| Crystal | Space group | System | Method | Remark | Result | measured |
|---|---|---|---|---|---|---|
| AlB2N3 | - | sheet | DFT-PBE | - | VBM depth below vacuum 5.4 eV | - |
| InGa2As3 | Cmc21 | (110) surface, 4.0 Å film | DFT-PBE | - | VBM depth below vacuum 5.4 eV | - |
| rhombohedral SrCu4As2 | R-3m | - | DFT-r2SCAN | - | cell length a 4.158 angstrom; lattice parameter c 23.61 angstrom | a = 4.203, c = 23.452 Å (diffraction) |
| Li8S3O | Pm-3m | P substituting for O, 1 in 4 | DFT-PBE | - | cell length a 5.530 angstrom; mean distance between the dopant and its 8 nearest neighbours 2.506 angstrom; change in cell volume per atom 4.222 % | - |
| orthorhombic BiSc2N3 | Immm | (010)-oriented surface, 9.6 Å film | DFT-HSE06 | - | calculated band gap Eg 2.4 eV | - |
| orthorhombic TiOBr | Pmmn | sheet, 2 layers | rev-vdW-DF2 | - | density of states within about 0.2 eV of the Fermi energy 0.531 states/eV per atom | - |
| orthorhombic TlSrI3 | Cmcm | - | DFT-PBEsol | - | electron effective mass 0.48 m0 | - |
| MoO3-II | P21/m | sheet, 1 layer | HSE06@PBE | - | VBM depth below vacuum 9.6 eV | MoO3 (Pnma): ionisation energy = 9.5 eV |
| SnGeO4 | P21/m | - | DFT-PBEsol | - | ρ_calc 5.803 g cm⁻³; mean nearest-neighbour distance 1.929 angstrom; cell length a 3.876 angstrom; lattice parameter b 3.863 angstrom; lattice parameter c 9.762 angstrom; lattice parameter β (conventional cell) 90.79 degrees | - |
| 4H-SiC | P63mc | C_Si^0 defect (site 2 of 2), under -0.75% of biaxial strain in the (0001) plane, 32-atom cell, C-rich | DFT-PBEsol | doubtful: it includes the strain energy of another functional's geometry | E_f 3.4 eV | - |
| rhombohedral CaSnF6 | R-3 | Sb_Sn defect, 1 in 4 | rSCAN | - | net spin magnetization integrated over the cell 1 Bohr magnetons; largest atomic spin magnetic moment 0.334 Bohr magnetons | - |
| trigonal BiSbTe2 | P3m1 | Vac_Bi^0 defect (site 1 of 3), 36-atom cell, from the pure elements | PBE+D3(BJ) | doubtful | E_f 1.9 eV | - |
| orthorhombic ScMnNi2P2 | Pmc21 | - | PET-OMat-S (machine-learned potential) | without LO-TO splitting | highest-frequency Γ mode without LO–TO splitting 396 cm-1 | - |
| ilmenite-type LiNbO3 | R-3 | - | PW91 | - | volume per atom 11 Å³/atom | volume = 11.26 Å³/atom (diffraction) |
| hexagonal NbB2 | - | (10-11)-oriented surface, 16.6 Å film | DFT-PBEsol | - | workfunction 4.5 eV | NbB2 (P6/mmm): work function = 4.03 eV (extrapolated to 0 K from linear high-temperature dependence) |
| L10 PtFe | P4/mmm | - | MACE-MPA-0 (machine-learned potential) | - | formation energy per atom -0.2 eV per atom | formation enthalpy = -45.9 kJ/mol (give or take 0.02) |